Simulation summary

1. SiBr4 (P21/c), under 1 GPa pressure: PBE0@PBE computed smallest direct gap 6.225 eV
2. α-quartz SiO2 (P3221): r²SCAN+D3(BJ) computed smallest direct gap 6.835 eV; vs expt.: SiO2 (P42/mnm): optical gap 8.75 eV (single crystal, 290 K, optical absorption threshold)
3. NaBrF (I4/mmm): DFT-LDA computed smallest direct gap 0.869 eV
4. platinum selenide (PtSe2), isolated sheet: HSE06@PBE computed smallest direct gap 2.122 eV
5. wurtzite BP: PBE0@PBE computed smallest direct gap 4.266 eV; vs expt.: BP (F-43m): smallest direct gap 4.25 eV (film, photo- and electroreflectance)
6. wurtzite BAs: GW (G0W0 from LDA) computed smallest direct gap 2.678 eV; vs expt.: BAs (F-43m): smallest direct gap 4.12 eV (298 K, ellipsometry)
7. marcasite-type FeSe2 (Pnnm): GW (G0W0 from PBEsol) computed smallest direct gap 0.784 eV
8. CuPt-ordered Ga2PAs (R3m): PBE+SOC computed smallest direct gap 0.974 eV; vs expt.: GaP0.5As0.5 (alloy, F-43m): smallest direct gap 2.04 eV (polycrystal, 1e+17 carriers per cm³, 300 K, electroreflectance)
9. gallium aluminum nitride (GaAl2N3) (P3m1), +1% (0001) biaxial strain: PBE0@PBE computed smallest direct gap 4.700 eV; vs expt.: GaAl2N3 (alloy, P63mc): band gap 4.87 eV (film, optical transmittance and reflectance)
10. LiAsO3 (R3m): PBE+D3(BJ) computed smallest direct gap 1.175 eV
11. tungsten molybdenum sulfide (WMoS4), isolated sheet: DFT (PBEsol) computed smallest direct gap 1.694 eV
12. zinc-blende GaP (F-43m): r²SCAN+D3(BJ) computed smallest direct gap 2.396 eV; vs expt.: smallest direct gap 2.78 eV (zincblende, 300 K, at zone centre)